Relaxed structures from a DFT study of interstitial Mo in LaAlO3 (R-3c)

They can include metastable forms and reference structures, such as a clean host or a free molecule. Learned potentials proposed many of the starting structures, and made any amorphous part.

A periodic cell (Al16La16MoO48, charge +1, net moment 3 μB), relaxed in DD-RSH-CAM:
81
Lattice="-5.3688 3.0997 8.7405 -5.3688 -3.0997 -8.7405 0 -6.1993 8.7405" pbc="T T T"
La -5.36 -3.106 -5.465
O -5.307 -4.595 -3.365
O -4.099 -2.187 -3.302
O -6.808 -2.387 -3.215
Al -5.422 -3.13 -2.268
La -2.322 -1.3 -1.399
O -3.952 -3.963 -1.24
La -5.361 -6.184 -1.087
O -6.645 -4.022 -1.079
La -8.057 -1.562 -1.088
O -5.541 -1.524 -1.13
Mo -4.027 -2.326 -0.002
O -5.3 -7.695 1.012
O -8.088 -3.055 1.039
O -4.123 -5.316 1.099
O -2.513 -3.129 1.127
O -6.803 -0.639 1.09
O -1.409 -0.631 1.076
O -6.857 -5.502 1.209
O -9.488 -0.798 1.184
O -4.102 -0.69 1.237
La -5.732 -3.353 1.396
Al -5.371 -6.264 2.207
Al -8.104 -1.522 2.203
Al -2.633 -1.523 2.265
O -3.938 -6.933 3.196
O -1.246 -2.266 3.212
O -6.615 -7.154 3.29
La -8.14 -4.681 3.339
La -2.693 -4.64 3.258
O -9.336 -2.463 3.293
O -3.955 -2.466 3.299
O -6.697 -2.263 3.294
O -8.15 -0.043 3.332
La -5.379 -0.015 3.287
O -5.482 -4.731 3.395
O -2.748 -0.058 3.362
Al -5.371 -3.1 4.433
Al -0.016 -3.081 4.372
Al -2.67 1.529 4.365
O -2.572 -6.121 5.343
O -7.981 -6.145 5.385
O -1.44 -3.697 5.448
O -5.274 -1.51 5.405
O -6.726 0.71 5.444
O -4.087 0.91 5.445
La -5.361 -6.211 5.48
O -9.486 -3.924 5.538
O -4.116 -3.919 5.542
O -6.799 -3.723 5.487
La -8.044 -1.537 5.451
La -2.695 -1.547 5.463
Al -2.683 -4.588 6.531
Al -5.319 -0.031 6.535
Al -8.04 -4.643 6.574
O -1.196 -5.35 7.529
O -3.931 -5.536 7.639
O -6.62 -5.354 7.57
La -5.363 -3.098 7.642
O -6.62 -0.914 7.648
O -3.935 -0.755 7.554
O -9.277 -5.565 7.666
O -8.121 -3.173 7.733
O -2.754 -3.157 7.725
O -5.335 1.502 7.699
Al -5.415 -6.105 8.732
Al -8.008 -1.648 8.746
Al -2.739 -1.581 8.721
Al -10.684 -6.171 8.757
O -5.302 -4.579 9.745
La -8.059 -4.655 9.836
La -2.694 -4.667 9.825
O -4.146 -2.186 9.813
La -5.366 0.009 9.826
O -6.803 -2.398 9.908
Al -5.383 -3.109 10.904
O -3.937 -3.828 11.941
O -6.624 -4.029 11.991
O -5.442 -1.607 12.093
Al -8.052 -4.652 13.045
La -5.283 -3.072 14.139

A periodic cell (Al16La16MoO48, charge +3, net moment 3 μB), relaxed in DD-RSH-CAM:
81
Lattice="-5.3688 3.0997 8.7405 -5.3688 -3.0997 -8.7405 0 -6.1993 8.7405" pbc="T T T"
La -5.341 -3.095 -5.379
Al -5.398 -6.156 -4.346
O -5.19 -4.57 -3.256
O -4.099 -2.052 -3.278
O -6.75 -2.344 -3.188
Al -5.361 -3.074 -2.168
La -2.468 -1.315 -1.442
O -3.742 -3.66 -1.227
La -5.38 -6.217 -1.099
O -6.678 -4.075 -1.08
La -8.108 -1.547 -1.12
O -5.426 -1.768 -0.816
Al -5.361 -0.051 -0.032
Mo -3.956 -2.699 0.492
O -3.75 -0.756 0.842
O -5.166 -7.584 0.961
O -4.08 -4.872 0.971
O -8.234 -3.06 1.013
O -6.87 -5.571 1.128
O -2.194 -3.107 1.128
O -9.355 -0.717 1.054
O -6.68 -0.739 1.259
O -1.214 -0.563 1.3
La -6.134 -3.383 1.46
Al -5.441 -6.27 2.218
Al -8.176 -1.457 2.243
Al -2.512 -1.42 2.28
O -4.101 -2.424 2.747
O -6.674 -7.195 3.227
O -3.957 -6.807 3.169
La -2.678 -4.604 3.198
O -9.493 -2.362 3.207
O -8.231 0.001 3.345
La -5.384 -0.012 3.28
La -8.288 -4.735 3.373
O -5.618 -4.731 3.358
O -6.87 -2.33 3.402
O -2.88 -0.033 3.369
O -1.401 -2.22 3.452
Al -5.423 -3.124 4.414
Al -2.698 1.529 4.384
O -2.474 -6.116 5.325
O -3.958 -3.856 5.262
O -5.174 -1.504 5.261
La -5.413 -6.169 5.404
O -7.945 -6.142 5.357
O -9.381 -3.908 5.397
O -6.726 0.708 5.426
La -8.039 -1.559 5.456
La -2.657 -1.535 5.517
O -4.052 0.932 5.538
O -6.666 -3.779 5.625
O -1.295 -3.736 5.58
Al -2.683 -4.603 6.467
Al -5.338 -0.053 6.515
Al -8.063 -4.68 6.56
O -4.095 -5.542 7.388
O -9.419 -5.572 7.509
O -6.582 -1.058 7.521
La -5.338 -3.204 7.647
O -3.986 -0.783 7.567
O -6.743 -5.526 7.674
O -1.353 -5.389 7.678
O -8.238 -3.204 7.693
O -2.86 -3.192 7.654
O -5.47 1.478 7.723
Al -7.879 -1.713 8.631
Al -2.806 -1.665 8.657
Al -10.705 -6.163 8.76
La -8.022 -4.736 9.821
O -5.192 -4.717 9.753
La -2.678 -4.672 9.822
O -6.772 -2.536 9.785
O -4.12 -2.271 9.83
La -5.269 0.009 9.785
Al -5.4 -3.16 10.88
O -6.668 -4.055 11.913
O -4.018 -3.821 12.016
O -5.515 -1.578 12.034
Al -8.057 -4.602 13.02
La -5.33 -3.081 14.152

A periodic cell (Al16La16MoO48, charge +3, net moment 1 μB), relaxed in HSE06 with forces of up to 0.12 eV/Å left:
81
Lattice="-5.3688 3.0997 8.7405 -5.3688 -3.0997 -8.7405 0 -6.1993 8.7405" pbc="T T T"
La -5.339 -3.167 -5.448
O -5.198 -4.592 -3.352
O -6.682 -2.367 -3.412
O -4.015 -2.199 -3.151
Al -5.398 -3.13 -2.203
O -6.713 -4.086 -1.235
La -2.65 -1.816 -1.211
La -5.376 -6.213 -1.08
O -4.032 -3.844 -1.053
O -5.64 -1.655 -1.052
La -8.091 -1.525 -1.15
Al -5.427 -0.141 -0.071
Al -2.705 -4.699 0.033
Al -8.029 -4.455 -0.031
Al -10.614 -0.047 -0.036
O -7.872 -2.871 0.9
O -5.367 -7.698 0.95
O -4.1 -1.012 1.021
La -5.372 -3.112 1.121
O -2.565 -3.142 1.092
O -9.332 -0.705 1.097
O -4.083 -5.33 1.196
O -1.19 -0.895 1.214
O -6.652 -0.484 1.249
O -6.742 -5.21 1.276
Al -5.378 -6.197 2.206
Al -8.027 -1.489 2.167
Al -2.709 -1.686 2.265
O -6.895 -7.002 3.056
O -9.447 -2.422 3.173
O -2.876 -0.036 3.247
O -4.126 -7.07 3.269
La -2.769 -4.652 3.263
O -4.035 -2.492 3.251
O -6.693 -2.307 3.268
La -5.373 -0.008 3.292
O -1.4 -2.298 3.391
O -8.184 -0.096 3.419
O -5.41 -4.744 3.502
La -8.03 -4.344 3.548
Al -8.07 1.528 4.345
Al -8.056 -7.741 4.383
Al -5.346 -3.081 4.446
Al -0.073 -3.092 4.428
O -2.597 -6.109 5.246
La -2.705 -1.512 5.419
O -5.268 -1.45 5.36
O -7.813 -6.153 5.489
La -5.36 -6.23 5.47
O -9.441 -3.912 5.489
La -8.059 -1.533 5.493
O -6.718 0.79 5.49
O -4.015 0.911 5.507
O -4.027 -3.793 5.645
O -6.73 -3.682 5.601
O -1.408 -3.646 5.704
Al -2.683 -4.742 6.448
Al -5.336 -0.015 6.543
Al -8.021 -4.631 6.627
O -4.018 -5.719 7.482
O -1.273 -5.548 7.486
O -9.336 -5.559 7.577
O -6.713 -0.899 7.584
O -3.996 -0.817 7.596
O -8.23 -3.147 7.745
La -5.343 -3.081 7.717
O -5.383 1.451 7.727
O -6.626 -5.28 7.778
O -2.824 -3.217 8.295
La -2.627 -5.497 9.347
La -8.13 -4.65 9.836
O -6.746 -2.427 9.821
O -4.77 -4.345 9.918
La -5.411 0.071 9.855
O -4.11 -1.836 10.087
Mo -2.936 -3.321 10.479
Al -5.526 -3.007 11.041
O -6.722 -4.09 11.892
O -4.009 -3.602 12.182
O -5.697 -1.592 12.203
La -5.367 -3.103 14.222

A periodic cell (Al16La16MoO48, charge +4, net moment 2 μB), relaxed in DD-RSH-CAM:
81
Lattice="-5.3688 3.0997 8.7405 -5.3688 -3.0997 -8.7405 0 -6.1993 8.7405" pbc="T T T"
La -5.275 -3.076 -5.415
Al -7.996 -1.551 -4.306
O -4.059 -2.355 -3.404
O -5.416 -4.699 -3.163
O -6.769 -2.373 -3.145
Al -5.381 -3.13 -2.247
La -2.175 -1.271 -1.392
La -5.321 -6.2 -1.057
O -3.918 -3.754 -1.149
O -5.201 -1.552 -1.146
La -8.013 -1.546 -1.054
O -6.589 -3.842 -0.878
Al -4.097 -2.382 -0.11
O -1.4 -0.81 0.889
O -4.125 -5.47 0.989
O -2.948 -3.143 1.007
O -4.213 -1.022 1.024
O -6.801 -0.844 0.982
O -5.454 -7.81 1.185
O -9.481 -0.844 1.208
O -6.821 -5.49 1.28
O -8.14 -3.184 1.256
La -5.787 -3.377 1.51
Al -5.332 -6.279 2.243
Al -8.078 -1.515 2.239
Mo -2.654 -1.549 2.218
O -3.893 -6.941 3.212
O -1.145 -2.274 3.238
O -7.938 0.054 3.227
O -6.641 -2.274 3.336
O -2.534 0.074 3.269
La -8.113 -4.706 3.44
O -5.278 -4.661 3.352
La -2.638 -4.73 3.362
La -5.398 0.043 3.363
O -6.571 -6.968 3.476
O -9.276 -2.266 3.478
O -3.947 -2.328 3.474
Al -10.689 -3.085 4.43
Al -5.351 -3.114 4.521
O -1.415 -3.864 5.345
O -4.043 0.692 5.348
O -6.77 -3.919 5.412
La -5.329 -6.19 5.491
O -2.689 -6.19 5.465
La -8.001 -1.556 5.488
O -6.691 0.733 5.476
O -8.102 -6.239 5.567
O -9.444 -3.928 5.583
O -4.086 -3.911 5.618
O -5.406 -1.607 5.596
La -2.639 -1.548 5.579
Al -8.001 -4.642 6.623
Al -2.645 -4.581 6.576
Al -5.27 -0.036 6.578
O -1.144 -5.36 7.528
O -6.561 -5.39 7.599
O -7.933 -3.031 7.619
O -3.894 -0.721 7.636
O -5.196 1.636 7.556
La -5.341 -3.102 7.676
O -2.542 -3.063 7.657
O -3.847 -5.415 7.824
O -6.584 -0.682 7.821
O -9.219 -5.359 7.855
Al -10.612 -6.151 8.776
Al -5.382 -6.144 8.759
Al -7.989 -1.618 8.761
Al -2.691 -1.576 8.767
O -4.106 -2.387 9.72
O -5.389 -4.731 9.945
La -8.004 -4.646 9.876
La -2.651 -4.564 9.859
La -5.261 -0.044 9.863
O -6.779 -2.324 9.963
Al -5.339 -3.107 10.948
O -3.903 -3.831 11.995
O -5.24 -1.516 12.012
O -6.59 -3.836 12.143
Al -8.024 -4.656 13.076
La -5.222 -3.042 14.144
